First-principles data

PBEsol predicts that InGa2AlO6 (R-3) has a theoretical E_g (direct) of 2.829 eV. PET-OMAD-S (machine-learned potential) gives CsPbCl3 (I4/mcm) a V/N of 34 Å³/atom. In experiments on CsPbCl3 (Pm-3m), the volume is 35.22 Å³/atom (diffraction).